r2SCAN+rVV10 predicts that monoclinic ordered Hf0.25Ti0.75O2 (#10) (-1.5% biaxial strain in the (100) plane) has a calculated band gap of 2.48 eV. LDA predicts that W4S3Se5 (Cm) has a calculated band gap of 0.80 eV. GGA-PBEsol predicts that TlBiO3 (Pbcm) (on the lattice of TlVO3) has a calculated band gap of 0.74 eV. SCAN predicts that a freestanding sheet of Sc2SeTe2 has a calculated band gap of 1.05 eV. HSE06@PBE predicts that hexagonal Sr6GaP5 (#193) has a calculated band gap of 1.40 eV. HSE06@PBE predicts that Cs2LiSbCl6 (P4/mmm) (P4/mmm order with 33% unlike pairs) has a calculated band gap of 1.02 eV. rSCAN gives trigonal ordered GaP0.5As0.5 (#156) (+2.4% biaxial strain in the (0001) plane, other dimensions held) a calculated band gap of 0.96 eV. Experiment gives unstrained GaP0.5As0.5 (alloy, F-43m) a band gap of 2.0 eV (300 K). HSE06@PBE gives cubic ordered Al0.75Ga0.25N (#221) (at 4 GPa) a calculated band gap of 3.30 eV. Experiment gives Al0.75Ga0.25N (alloy, wurtzite, P63mc) a band gap of 5.25 eV (film, 300 K, deep-UV photoluminescence). GGA-PBEsol gives Nb2ZrC (P63/mmc) a calculated band gap of 0.00 eV. HSE gives Zn3SeTe2 (P3m1) a calculated band gap of 1.66 eV. GGA-PBEsol gives orthorhombic ordered SnS0.125Te0.875 (#47) a calculated band gap of 0.00 eV. HSE06@PBE predicts that trigonal SnPtS4 (#156) has a calculated band gap of 1.39 eV.